1. TeAsCl (space group P3m1), nanosheet, 3 layers: LDA+SOC theoretical band gap 0.00 eV
2. Y₂PtSi₃ (space group Fmmm), neutral V_{Pt} defect, 24-atom cell, from the pure elements: MACE-MPA-0 (machine-learned potential) formation energy 2.83 eV
3. Hf₂ZrS₂Se₄ (space group C2/m): vdW-DF-C09 (remark: doubtful) electron effective mass 0.47 electron masses
4. USbTe (space group P4/nmm), Re_{U} defect, 1 in 8: DFT (PBEsol) density of states within about 0.4 eV of the Fermi level 1.920 states/eV per atom, spin polarisation near the Fermi level 80.78 %, net spin moment of the cell 15.44 μB, largest spin moment on one atom 2.212 μB
5. Hf₂Zr₃Ti₅Zn₁₀ (space group I4mm): DFT (PBEsol) formation energy -0.23 eV per atom
6. V₅Cr (space group P6₃/mmc): DFT (r2SCAN) volume 13.3 Å³ per atom
7. H₆SeSBr₂ (space group R3m): PET-MAD-S 1.6+D3(BJ) (machine-learned potential) (remark: doubtful: it relaxed to a cell whose proportions differ from the given one's by over 8%) shear modulus (Hill average) 6.24 GPa, Young's modulus (Hill average) 16.42 GPa, elastic constant C11 33.75 GPa, elastic constant C12 15.16 GPa, elastic constant C13 13.20 GPa, elastic constant C33 11.80 GPa
8. Ta₂RuNiSn₂ (space group I4̄2d): hybrid DFT (HSE06) theoretical band gap 0.64 eV
9. BaAl₂Si₂ (101) surface (space group I4/mmm), 4.0 Å film: SOGGA surface energy 1.13 J/m²
10. SnSi5C4Ge2 (space group Pm), neutral Si vacancy (site 2 of 5), 24-atom cell, from the pure elements: mBEEF (remark: doubtful: it includes the strain energy of another functional's geometry) formation energy 0.06 eV
11. Mg4In2N (space group I41/amd), (110) surface, 7.7 Å film: DFT (r2SCAN) work function 3.66 eV
12. Ta₃W₂ (space group I4/mmm): HSE12s density of states within about 0.4 eV of the Fermi level 0.793 states/eV per atom
13. UIrSi₃ (100) surface (space group I4mm), 8.2 Å film: DFT (PBEsol) density of states within about 0.2 eV of the Fermi level 1.502 states/eV per atom, spin polarisation near the Fermi level 75.47 %, largest spin moment on one atom 2.060 μB
14. LaCu₄Al₈ (space group Immm): DFT (r2SCAN) density of states within about 0.4 eV of the Fermi level 0.270 states/eV per atom
15. CaY₃Si₈ (space group P4̄m2), neutral V_{Si} defect (site 1 of 4), 24-atom cell: DFT (r2SCAN) density of states within about 0.4 eV of the Fermi level 0.302 states/eV per atom
16. BaMnGa₂Ge (space group P2/m), In_{Ga} defect, 1 in 12: DFT-LDA (remark: doubtful: it includes the strain energy of another functional's geometry) substitution energy 0.51 eV
17. MgIrLiZn (space group F222): DFT (PBEsol) (remark: doubtful: the cell and its end members may not have kept one structure) energy of mixing from MgIrZn2 and MgIrLi2 in the I4/mmm structure -49.62 meV/atom
18. orthorhombic perovskite lanthanum gallium oxide, Al_{Ga} defect, 25% Al: DFT (PBEsol) theoretical widest gap near the Fermi level 4.090 eV, theoretical gap between filled and empty levels 4.090 eV; vs measured: undoped LaGaO3 (Pnma): band gap 4.4 eV
19. Sn5S6Se4 (space group P3m1), neutral Sn vacancy (site 1 of 5), 45-atom cell: r²SCAN+D3(BJ) mean outward shift of the defect site's first shell of neighbours 0.033 Å, largest shift of a host atom 0.943 Å
20. Ba₃Sc₂Cu₂O₅S₂ (space group I4/mmm), Pd_{Cu} defect, 1 in 4: DFT (r2SCAN) lattice constant a 4.144 Å, lattice constant c 27.37 Å, mean distance from the doped site to its 4 nearest neighbours 2.537 Å, change in volume per atom 0.795 %
21. cubic spinel zinc gallium oxide, Rh_{Zn} defect, 25% Rh: DFT (PBEsol) net spin moment of the cell 3 μB, largest spin moment on one atom 1.865 μB
22. Fe₂Pd₈Au (110) surface (space group C2/m), 11.2 Å film: DFT (PBEsol) magnetic moment 0.82 μB per atom
23. Y₂In₃Al₃N₈ (space group P4̄), neutral V_{In} defect (site 1 of 2), 32-atom cell: DFT (r2SCAN) net spin moment of the cell 1 μB, largest spin moment on one atom 0.391 μB
24. V₂Al₃ (space group P4₁32): r²SCAN+D3(BJ)-ATM density of states within about 0.4 eV of the Fermi level 0.774 states/eV per atom